hybrid DFT (HSE06) predicts that an As-on-Te substitution in a sheet of Al2TeSe (1-in-9 replacement) has a calculated widest DOS gap near the Fermi level E_F of 1.232 eV, a calculated energy gap between occupied and unoccupied states of 0.912 eV, a net magnetic moment of the simulation cell (spin only) of 1 μ_B and a maximum site-projected spin moment of 0.289 μ_B. PBE+D3(BJ) predicts that Si substituting for Ga (site 4 of 4) in Ga2SeS (space group P3m1) (1 in 16) has a calculated widest DOS gap near the Fermi level E_F of 0.798 eV and a calculated energy gap between occupied and unoccupied states of 0.000 eV. DFT (LDA) predicts that Ca substituting for In in NaInF4 (space group R-3m) (1 in 4) (remark: doubtful: a missing or small moment may come from starting with too little spin, or none) has a calculated widest DOS gap near the Fermi level E_F of 4.208 eV and a calculated energy gap between occupied and unoccupied states of 0.000 eV. DFT (r2SCAN) predicts that a neutral Zn self-interstitial in zinc monoxide (space group F-43m) (supercell size: 32 atoms) has a calculated widest DOS gap near the Fermi level E_F of 0.793 eV and a calculated energy gap between occupied and unoccupied states of 0.000 eV. When undoped ZnO (zinc blende, F-43m) is measured, the band gap is 3.27 eV. DFT-PBEsol predicts that AgAl5S8 (space group F-43m) has a calculated widest DOS gap near the Fermi level E_F of 1.268 eV and a calculated energy gap between occupied and unoccupied states of 1.268 eV. rev-vdW-DF2 predicts that MoWS2Se2 (space group P3m1) has a calculated widest DOS gap near the Fermi level E_F of 0.597 eV and a calculated energy gap between occupied and unoccupied states of 0.597 eV. Experimentally, MoWS2Se2 (alloy, P63/mmc) has an optical gap of 1.74 eV (nanostructure, UV-Vis absorbance). SCAN gives Ce substituting for Si (site 2 of 2) in alpha-Si3N4 (space group P31c) (1 in 12) a calculated widest DOS gap near the Fermi level E_F of 2.174 eV and a calculated energy gap between occupied and unoccupied states of 2.174 eV. As measured, undoped Si3N4 (P31c) has an optical gap of 5.6 eV (powder, diffuse reflectance edge). rev-vdW-DF2 gives WSeTe (space group P-6m2) a calculated widest DOS gap near the Fermi level E_F of 0.472 eV and a calculated energy gap between occupied and unoccupied states of 0.472 eV. DFT-PBEsol predicts that a Pb-on-Al substitution (4-fold site) in gallium aluminum oxide (GaAlO3) (space group Cm) (16.7% Pb doping) (remark: doubtful: the moment doesn't fit the electron count, so bands are partly filled on this k-mesh) has a calculated widest DOS gap near the Fermi level E_F of 1.339 eV and a calculated energy gap between occupied and unoccupied states of 0.000 eV. As measured, GaAlO3 (alloy, R-3c) has a band gap of 6.45 eV (film, XPS energy-loss onset). LAK gives a S-on-P substitution (site 1 of 4) in In5P4As (space group R3m) (8.33% S doping) a calculated widest DOS gap near the Fermi level E_F of 0.735 eV and a calculated energy gap between occupied and unoccupied states of 0.000 eV. DFT-PBE gives magnesium cadmium telluride (MgCd3Te4) (space group R3m) a calculated widest DOS gap near the Fermi level E_F of 1.030 eV and a calculated energy gap between occupied and unoccupied states of 1.030 eV. HSE06@PBE predicts that a neutral interstitial O atom in PbFCl-type CaFBr (space group P4/nmm) (supercell size: 24 atoms) has a calculated widest DOS gap near the Fermi level E_F of 4.100 eV and a calculated energy gap between occupied and unoccupied states of 4.100 eV. PBEsol0 gives a neutral Cd vacancy (next to 1 S and 3 Te) in Cd3S2Te (space group P3m1) (biaxially strained by -3% in the (0001) plane (ordered-cell indices), supercell of 24 atoms) a calculated widest DOS gap near the Fermi level E_F of 0.596 eV and a calculated energy gap between occupied and unoccupied states of 0.000 eV. TPSS gives a Sb-on-Ge substitution (site 2 of 2) in Ge3Si3N8 (space group C2) (1-in-6 replacement) a calculated widest DOS gap near the Fermi level E_F of 1.812 eV and a calculated energy gap between occupied and unoccupied states of 0.000 eV. hybrid DFT (HSE06) gives a neutral Ga-on-In antisite (next to 4 As) in GaIn2PAs2 (space group P3m1) (supercell size: 24 atoms) a calculated widest DOS gap near the Fermi level E_F of 0.282 eV and a calculated energy gap between occupied and unoccupied states of 0.282 eV. PBE0 predicts that MgIn2TiN4 (space group P-6m2) has a calculated widest DOS gap near the Fermi level E_F of 2.071 eV and a calculated energy gap between occupied and unoccupied states of 2.071 eV. hybrid DFT (HSE06) gives a neutral Sc vacancy in scandium zinc indium oxide (ScZnInO4) (space group R3m) (supercell size: 28 atoms) a calculated widest DOS gap near the Fermi level E_F of 2.285 eV, a calculated energy gap between occupied and unoccupied states of 0.137 eV, a net magnetic moment of the simulation cell (spin only) of 3 μ_B and a maximum site-projected spin moment of 0.360 μ_B. rev-vdW-DF2 predicts that a neutral Te vacancy in Mo2S3Te (space group Pmn21) (supercell size: 24 atoms) has a calculated widest DOS gap near the Fermi level E_F of 0.280 eV and a calculated energy gap between occupied and unoccupied states of 0.280 eV. DFT-PBEsol gives a Ga-on-C substitution in carbon dioxide (space group P3121) (1-in-9 replacement) a calculated widest DOS gap near the Fermi level E_F of 5.941 eV and a calculated energy gap between occupied and unoccupied states of 0.000 eV. r²SCAN0 predicts that gallium aluminum arsenide (Ga3AlAs4) (space group P3m1) has a calculated widest DOS gap near the Fermi level E_F of 2.379 eV and a calculated energy gap between occupied and unoccupied states of 2.379 eV. Experiment gives Ga0.75Al0.25As (alloy, F-43m) a band gap of 1.81 eV (film, 300 K, direct, reflectivity). rev-vdW-DF2 gives a Bi-on-Sn substitution (site 2 of 2) in lead tin oxide (PbSn2O3) (space group P4/nmm) (1-in-8 replacement) a calculated widest DOS gap near the Fermi level E_F of 0.240 eV and a calculated energy gap between occupied and unoccupied states of 0.000 eV. DFT (LDA) predicts that a neutral interstitial H atom in aluminum(III) oxide (space group R-3) (supercell size: 40 atoms) has a calculated widest DOS gap near the Fermi level E_F of 5.853 eV and a calculated energy gap between occupied and unoccupied states of 0.000 eV. Experimentally, undoped Al2O3 (α (sapphire), R-3c) has a band gap of 8.8 eV. DFT-PBE gives Na5ReO6 (space group C2/m) a calculated widest DOS gap near the Fermi level E_F of 2.217 eV and a calculated energy gap between occupied and unoccupied states of 2.217 eV. PBE0@PBE predicts that AlBN2 (space group P3m1) (under -1% of biaxial strain in the (0001) plane) has a calculated widest DOS gap near the Fermi level E_F of 6.040 eV and a calculated energy gap between occupied and unoccupied states of 6.040 eV. HSE06@PBE predicts that alpha-sodium hexafluoroarsenate(V) has a calculated widest DOS gap near the Fermi level E_F of 7.741 eV and a calculated energy gap between occupied and unoccupied states of 7.741 eV. HSEsol gives magnesium zinc oxide (MgZn3O4) (space group Pm) a calculated widest DOS gap near the Fermi level E_F of 2.776 eV and a calculated energy gap between occupied and unoccupied states of 2.776 eV. In the lab, MgZn3O4 (alloy, P63mc) shows a band gap of 3.83 eV (film, optical absorption). PBE0 predicts that epsilon-indium(II) selenide (space group P-6m2) has a calculated widest DOS gap near the Fermi level E_F of 1.695 eV and a calculated energy gap between occupied and unoccupied states of 1.695 eV. When InSe (P-6m2) is measured, the band gap is 1.31 eV (4 K, near-band-edge photoluminescence peak). PBE0@PBE predicts that hafnium zirconate (space group P-4m2) has a calculated widest DOS gap near the Fermi level E_F of 6.994 eV and a calculated energy gap between occupied and unoccupied states of 6.994 eV. DFT-PBEsol predicts that a neutral interstitial F atom in GeSi3O8 (space group C2) (supercell size: 24 atoms) has a calculated widest DOS gap near the Fermi level E_F of 3.884 eV and a calculated energy gap between occupied and unoccupied states of 0.549 eV. hybrid DFT (HSE06) predicts that a neutral As vacancy in chalcopyrite SnMgAs2 (supercell size: 32 atoms) has a calculated widest DOS gap near the Fermi level E_F of 0.571 eV, a calculated energy gap between occupied and unoccupied states of 0.298 eV and a maximum site-projected spin moment of 0.102 μ_B. r²SCANh gives tungsten molybdenum sulfide (W3MoS8) (space group P-6m2) a calculated widest DOS gap near the Fermi level E_F of 1.299 eV and a calculated energy gap between occupied and unoccupied states of 1.299 eV. In experiments on Mo0.25W0.75S2 (alloy, P63/mmc), the band gap is 2.27 eV (1 layer, 300 K, scanning tunnelling spectroscopy). DFT-PBE predicts that a neutral N vacancy (site 3 of 4) in YSc2N3 (space group C2/m) (24-atom cell) has a calculated widest DOS gap near the Fermi level E_F of 0.313 eV and a calculated energy gap between occupied and unoccupied states of 0.000 eV.